Simulation summary

rhombohedral Ti2AlN [R-3m] by r²SCAN → calculated band-gap energy 0.00 eV; vs expt.: Ti2AlN (MAX phase, P63/mmc): band gap = 0 eV (a metal, no gap)
rock salt zinc sulphide by HSE06 → calculated band-gap energy 0.73 eV; vs expt.: ZnS (phase not stated): band gap = 3.7 eV (0 K)
zinc blende boron nitride by HSE06 → calculated band-gap energy 5.79 eV; vs expt.: band gap = 6.36 eV (cubic, indirect)
wurtzite cadmium sulphide by HSE06 → calculated band-gap energy 2.23 eV; vs expt.: band gap = 2.58 eV (at 1.3 K)
CaCdHf2O6 [R-3] by HSE06 → calculated band-gap energy 5.18 eV
HgGe2O5 [C2/c] by HSE06 → calculated band-gap energy 2.63 eV
tetragonal Tl2Ge2O7 [P4_12_12] by HSE06 → calculated band-gap energy 1.93 eV
orthorhombic Ta3Mo2B2 [Cmmm] by r²SCAN → calculated band-gap energy 0.00 eV